Computed values

| Crystal | Symmetry | System | Theory | Remark | Result | expt. |
|---|---|---|---|---|---|---|
| K2Li4SbAs | Pmm2 | +0.75% biaxial strain in the (001) plane | PBEsol+D3(BJ) | - | strain energy per atom 0.417 meV per atom; average of the two in-plane principal stresses (tension taken as positive) 0.427 GPa | - |
| stibnite Sb₂S₃ | - | biaxially strained by +1.5% in the (100) plane, cell otherwise fixed | r2SCAN+rVV10 | - | computed bandgap energy 1.46 eV | unstrained Sb2S3 (orthorhombic stibnite, Pnma): band gap 1.7 eV (single crystal, optical absorption) |
| HfMoS₃Te | #156 | lattice fixed to that of HfZrS₃Te | HSE | doubtful: the average over energy may be far from the value at the Fermi level itself, and can even change the other way | mean density of states in a window of roughly ±0.2 eV centred on EF 0.217 states/eV per atom | - |
| EuOsGa₃ | #221 | - | PBE+U | - | maximum site-projected spin moment 6.660 μB | - |
| ScHfNi₄Al₂ | #187 | - | DFT-LDA | - | computed bandgap energy 0.00 eV | - |
| Sc2In2Sb3F3 | C2 | - | mTASK | doubtful: the gap is so narrow that the bands may be inverted | effective mass of electrons 0.11 mₑ | - |
| NbSe₂ | #186 | - | r2SCAN+D3(BJ) | - | formation energy per atom -0.99 eV/atom | - |
| Nb₂O₅ | #2 | at 12 gigapascals | r2SCAN+D3(BJ) | - | volume 10.5 Å³/atom | Nb2O5 (C2/c) at ambient pressure: volume 11.91 Å³/atom (diffraction) |
| La2PtNi3 | R-3m | on the lattice of Ca2PtNi3 | r²SCAN | - | mean density of states in a window of roughly ±0.2 eV centred on EF 0.543 states/eV per atom; GH 53.45 GPa; Young's modulus (Voigt–Reuss–Hill average) 145.4 GPa; elastic stiffness coefficient c11 253.7 GPa; elastic stiffness coefficient c12 137.6 GPa; elastic stiffness coefficient c13 134.4 GPa | - |
| Pb2CGe | R3m | +1.5% uniaxial strain along [0001], other dimensions held | r²SCAN | - | mean density of states in a window of roughly ±0.2 eV centred on EF 0.240 states/eV per atom; average electron speed at the Fermi level 5.761 10⁵ m/s; strain energy per atom 1.761 meV per atom; uniaxial tensile stress (negative in compression) 1.602 GPa | - |
| In₇PAs₄Sb₂ | #160 | - | BEEF-vdW | - | bulk modulus 42 GPa | - |
| Ta11W | Cmmm | +1.5% biaxial strain in the (001) plane | PET-OMAD-S (machine-learned potential) | - | strain energy per atom 3.044 meV per atom; average of the two in-plane principal stresses (tension taken as positive) 1.889 GPa | - |
| YC₂ | #12 | - | GGA-PBEsol | - | volume 12.9 Å³/atom | YC2 (I4/mmm): volume 13.95 Å³/atom (diffraction) |
| MgCuAgI₄ | #39 | - | r²SCAN | - | directionally averaged hole effective mass (harmonic mean) 1.011 mₑ; relative energy E_rel (reference: I-4 ordering) 2.113 meV per atom | - |
| Hf₂FeCoNi₂GaAl | #25 | - | SevenNet-0 (machine-learned potential) | without LO-TO splitting | top zone-centre optical mode 290 cm^-1 | - |
| MoPt₃ | #139 | - | AM05 | doubtful: it includes the strain energy of another functional's geometry | formation energy per atom -0.29 eV/atom | - |
| 4H-SiC | - | initial space group P63mc | GGA-PBEsol | - | εs 10.6 | static permittivity 9.7 (4H, 300 K) |
| HgO | P3221 | - | DD-PBE0 | - | computed bandgap energy 2.79 eV | HgO (Pnma): band gap 2.2 eV (at an unstated temperature) |
| Cs₂HfO₃ | #63 | - | DFT-LDA | - | computed minimum vertical band gap 3.817 eV | - |
| MgS | #186 | initial space group P63mc | r²SCAN | - | relative energy vs. the P3m1 polymorph -1.96 meV per atom | - |
| Zr₃TaPt₄Pd₈ | #139 | - | HSE | - | mean density of states in a window of roughly ±0.4 eV centred on EF 0.599 states/eV per atom | - |
| ZrHf3Se8 | R-3m | - | N12 | - | directionally averaged hole effective mass (harmonic mean) 0.259 mₑ | - |
| CuTiO3 | P-1 | - | MACE-MPA-0 (machine-learned potential) | - | volume 11.2 Å³/atom | - |
| C₄H₁₂Br₄FeAs | #216 | - | r2SCAN+rVV10 | - | net spin moment 0.23 μB/atom | - |